Cu2Al (Cmcm) by DFT-r2SCAN -> computed band-gap energy 0.00 eV
La2ThTe3 (I4/mmm) by r2SCAN+rVV10 -> computed band-gap energy 0.00 eV
strontium aluminum niobate (Sr2AlNbO6) (R-3m) by DD-r2SCANH with spin-orbit coupling -> computed band-gap energy 4.28 eV
Ba2Pb2Ti3O10 (C2) by r2SCAN+rVV10 -> computed band-gap energy 2.50 eV
BaGa2SiTe6 (I222) by r2SCAN+rVV10 -> computed band-gap energy 0.46 eV
Ta2SiAs2 (I-4m2) by DFT-r2SCAN -> computed band-gap energy 0.00 eV
ordered Rb0.5Na0.5MgH3 (P4/mmm) by DFT-r2SCAN -> computed band-gap energy 3.25 eV
ZrSiTe (I4/mmm) by DFT-r2SCAN -> computed band-gap energy 0.00 eV
Li2PdCl6 (C2/m) by DFT-HSE06 -> computed band-gap energy 2.01 eV
Y6MoO12 (R-3) by DFT-HSE06 -> computed band-gap energy 3.65 eV
InRhV2O8 (C2/m) by DFT-HSE06 -> computed band-gap energy 3.26 eV
PbCdF4 (P2/c) by DFT-r2SCAN -> computed band-gap energy 3.67 eV
La4CO4 (R-3m) by DFT-HSE06 -> computed band-gap energy 0.94 eV
TlCu4Ga3Cl16 (C222) by DFT-HSE06 -> computed band-gap energy 1.74 eV
silver plumbite (Ag2PbO2) (C2/c) by DFT-HSE06 -> computed band-gap energy 2.13 eV
K2BaCe2As4 (R-3m) by r2SCAN+rVV10 -> computed band-gap energy 0.75 eV
cesium magnesium chloride (CsMgCl3) (P6_3/mmc) by DD-RSH-CAM with spin-orbit coupling -> computed band-gap energy 8.93 eV; vs measured: band gap 8.5 eV
K3InV2O8 (P-3m1) by DFT-HSE06 -> computed band-gap energy 5.08 eV
BeGa2Br4 (P2_1) by r2SCAN+rVV10 -> computed band-gap energy 3.17 eV
Lu5ScGa10O24 (I4_122) by DFT-HSE06 -> computed band-gap energy 5.25 eV
Rb4HfO4 (P-421c) by DFT-r2SCAN -> computed band-gap energy 3.58 eV
Pt9Au (C2/m) by r2SCAN+rVV10 -> computed band-gap energy 0.00 eV
CsTlF2 (P2_1/c) by r2SCAN+rVV10 -> computed band-gap energy 4.06 eV
sodium hydroxide (NaOH) (Cmc2_1) by DFT-HSE06 -> computed band-gap energy 5.45 eV